Benchmark for C5H14N2O7Se2V (P21)

Volume
- calculated, r2SCAN+rVV10: 9.43 Å³/atom
- expt.: 9.72 Å³/atom (100 K, diffraction)